First-principles data

Calculations on Cs$_2$NaNbSe$_4$ (I$\bar{4}$2m) with GGA-PBEsol yield an atomic volume of 33.8 Å3/atom.
Calculations on ScPtNiIn (I$\bar{4}$m2) with GGA-PBEsol yield an atomic volume of 16.1 Å3/atom.
With DFT-LDA, we obtain for HfRuIrAl (F$\bar{4}$3m) an atomic volume of 14.7 Å3/atom.
With GGA-PBEsol, we obtain for pyrochlore-type scandium pyrosilicate an atomic volume of 9.1 Å3/atom. In experiments on Sc2Si2O7 (C2/m), the volume is 11.47 Å³/atom (diffraction).
Calculations on YPtGe$_3$ (I4mm) with PET-OMat-S (machine-learned potential) yield an atomic volume of 19.9 Å3/atom.
With BEEF-vdW, we obtain for Cd$_2$HgS$_2$Te (P3m1) an atomic volume of 30.4 Å3/atom.
Calculations on TeBr$_3$ (Cm) (under 0.5 GPa) with rVV10 yield an atomic volume of 32.9 Å3/atom.
With PET-MAD-S 1.6 (machine-learned potential), we obtain for Sr2PbS3 (P-3m1) an atomic volume of 27.4 Å3/atom.
With vdW-DF3-opt1, we obtain for rock-salt SrTe (Fm-3m) an atomic volume of 35.9 Å3/atom.
With r2SCAN meta-GGA, we obtain for AgAuSn8 (C222) an atomic volume of 25.6 Å3/atom.
Calculations on ZnScZr$_2$ (P4mm) with r2SCAN meta-GGA yield an atomic volume of 21.1 Å3/atom.
With SCAN+rVV10, we obtain for Y6Al2N (Fm-3m) an atomic volume of 24.4 Å3/atom.